Simulation summary

RPA@r2SCAN gives SbCl$_{2}$Br (P1) (remark: doubtful: it includes the strain energy of another functional's geometry) a formation energy per atom of -0.83 eV atom⁻¹.
SG4 predicts that WN (P6$_{3}$mc) has a mean atomic volume of 10.0 Å³ per atom. When WN (P-6m2) is measured, the volume is 10.23 Å³/atom (diffraction).
PET-OMat-S (machine-learned potential) predicts that MnTlAl$_{2}$ (I4/mmm) (remark: not the ground state) has a bulk modulus B$_{0}$ of 25 GPa.
HISS+SOC predicts that Sc$_{6}$BiAs$_{2}$Se$_{3}$ (C2/m) has an average DOS within approximately ±0.4 eV of the Fermi level of 0.340 states/eV per atom.
GGA-PBEsol gives AgAlS$_{2}$ (P4$_{2}$/m) a formation energy per atom of -0.67 eV atom⁻¹.
HSE gives CaMn$_{2}$NP (Cmcm) a magnetization M of 1.11 μB per atom.
PET-OMAD-S (machine-learned potential) gives MoP$_{2}$ (C2/m) (lattice fixed to that of NbP$_{2}$) (remark: without LO-TO splitting) a maximum zone-center phonon frequency (no LO-TO splitting) of 373 cm-1.
MS-PBEl gives Ni$_{2}$Ge (P6$_{3}$/mmc) (+2% biaxial (0001) strain at constant perpendicular cell length) an average DOS within approximately ±0.2 eV of the Fermi level of 0.620 states/eV per atom, a strain-induced change in total energy of 15.19 meV per atom and a mean biaxial stress (tension positive) of 9.453 GPa.